Simulation summary

compound	symmetry	system	method	remark	calculated energy band gap [eV]	experiment
monoclinic Ge3 La1 Pt1 (100)	P2/m, No. 10	4.2-Å-thick slab	HISS	-	0.00	-
NpOSe	P4/nmm	-	HSE	doubtful	0.00	-
tetragonal Ga1 Ru4 Ti5	P4/mmm, No. 123	-	GGA-PBEsol	-	0.00	-
MoO2	-	(111) film, about 8 Å thick	HSE	-	2.40	-
trigonal Al2 B1 Ga1 P4 (11$\bar{2}$0)	P3m1, No. 156	3.7-Å-thick slab	HSE03	-	1.86	-
Nb4WMo5	P4/mmm	(110) surface, 4.5 Å film	r²SCAN	-	0.00	-
Zr4InSiC2	P-6m2	(11-20) surface, 8.3 Å film	r²SCAN	-	0.00	-
rhombohedral Mo2 O11 Ta1 V1	R3m, No. 160	nanosheet, 2-layer	HSE03	-	1.81	-
tetragonal Al1 Fe5 Ti4	P4/mmm, No. 123	-	HSE12	-	0.00	-
UPt3	P63/mmc	-	HISS	-	0.00	band gap 0 eV (a metal, no gap)
monoclinic Cd2 Mg1 S2 Se4 Zn3	Cm, No. 8	-	HSE	-	2.19	-
monoclinic Bi1 O3 Sc1 (100)	P2$_1$/c, No. 14	13.0-Å-thick slab	HSEsol+SOC	-	3.85	-